First-principles data

SevenNet-l3i5 (machine-learned potential) predicts that tetragonal AuInGeSe2S2 in P-4, #81 (2 + 2 superlattice) has an atomic volume of 25.7 Å3/atom.
HSE06 hybrid DFT gives monoclinic HfZrTeSe in Pm, #6 (1 + 1 superlattice) an atomic volume of 22.2 Å3/atom.
r2SCAN meta-GGA gives orthorhombic Ag2SiTeSe2 in Cmc21, #36 an atomic volume of 26.7 Å3/atom.
HSE06 hybrid DFT gives ScAu in Pmma an atomic volume of 19.5 Å3/atom. When ScAu (Pm-3m) is measured, the volume is 19.14 Å³/atom (diffraction).
r2SCAN meta-GGA predicts that tetragonal ScZrN2 in P4/mmm, #123 has an atomic volume of 11.7 Å3/atom.
DFT (PBEsol) gives monoclinic VPdIr2Pt2 in C2/m, #12 (1 + 1 superlattice) an atomic volume of 14.2 Å3/atom.
r2SCAN meta-GGA predicts that Au2In2Sb in P-3m1 has an atomic volume of 24.1 Å3/atom.
r2SCAN meta-GGA predicts that tetragonal MnCuCo4Sn2 in P4/mmm, #123 (1 + 1 superlattice) (remark: doubtful: it relaxed to a cell whose proportions differ from the given one's by over 8%) has an atomic volume of 13.3 Å3/atom.
HSE03 predicts that MgNbFeCo in P4/mmm (2 + 2 superlattice) has an atomic volume of 13.2 Å3/atom.
HSE06 hybrid DFT gives tetragonal TiGeO4 in P-421m, #113 (2 + 2 superlattice) an atomic volume of 9.8 Å3/atom.
DFT (PBEsol) gives HfTiPd6 in P4/mmm (2 + 2 superlattice) an atomic volume of 15.0 Å3/atom.
PET-OMat-S (machine-learned potential) gives CuAu-ordered AlGaN2 (1 + 1 superlattice) an atomic volume of 11.2 Å3/atom.
DFT (PBEsol) predicts that monoclinic Ga2PSb in C2/m, #12 has an atomic volume of 19.7 Å3/atom.
DFT (PBEsol) predicts that monoclinic CoPdSi2 in P21/m, #11 (1 + 1 superlattice) has an atomic volume of 12.9 Å3/atom.
DFT (PBEsol) gives rhombohedral V3Cr3Sn2 in R32, #155 (1 + 1 superlattice) an atomic volume of 13.9 Å3/atom.
r2SCAN+D3(BJ) predicts that monoclinic GeSe2 in P21/c, #14 has an atomic volume of 27.6 Å3/atom.
PET-OMat-S (machine-learned potential) gives cubic HfTiCr4 in F-43m, #216 (1 + 1 superlattice) an atomic volume of 14.1 Å3/atom.
r2SCAN+D3(BJ) gives hexagonal TiS2 in P63/mmc, #194 an atomic volume of 19.2 Å3/atom. Experimentally, TiS2 (C2/m) has a volume of 39.12 Å³/atom (diffraction).
r2SCAN meta-GGA predicts that trigonal Li2LaYCu4P4 in P-3m1, #164 (2 + 2 superlattice) has an atomic volume of 15.6 Å3/atom.
r2SCAN+rVV10 predicts that trigonal WMoAsPBr2 in P3m1, #156 (2 + 2 superlattice) has an atomic volume of 19.9 Å3/atom.
PET-OMat-S (machine-learned potential) gives ZrTiTaVN2 in Pmm2 (1 + 1 superlattice) an atomic volume of 13.0 Å3/atom.
GFN1-xTB (tight binding) predicts that InGa3P2As2 in P-4m2 has an atomic volume of 23.8 Å3/atom.
DFT (PBEsol) gives rhombohedral Cu2InGaO4 in R-3m, #166 (2 + 2 superlattice) an atomic volume of 12.3 Å3/atom.
HSE06 hybrid DFT predicts that Zn2Cd2S2SeTe in P-4 (2 + 2 superlattice) has an atomic volume of 25.5 Å3/atom.
DFT (PBEsol) predicts that monoclinic MgZnPN3 in Cm, #8 (2 + 2 superlattice) has an atomic volume of 10.6 Å3/atom.
Stillinger-Weber (force field) predicts that tetragonal Zn2SeS in P-4m2, #115 (4 + 4 superlattice) has an atomic volume of 21.3 Å3/atom.
HSE06 hybrid DFT gives AlGaSSe2 in Imm2 (1 + 1 superlattice) an atomic volume of 27.6 Å3/atom.
HSE06 hybrid DFT gives tetragonal Cd4S2SeTe in I-4, #82 an atomic volume of 28.6 Å3/atom.
DFT (PBEsol) predicts that monoclinic SrO4 in P2/m, #10 has an atomic volume of 14.6 Å3/atom.
PET-OMat-S (machine-learned potential) predicts that Zr4CoIr in I422 has an atomic volume of 19.5 Å3/atom.
BEEF-vdW gives Ti4AlGaO2 in P-3m1 (2 + 2 superlattice) an atomic volume of 13.1 Å3/atom.
r2SCAN meta-GGA predicts that orthorhombic VMoGe4 in Cmmm, #65 (1 + 1 superlattice) has an atomic volume of 14.8 Å3/atom.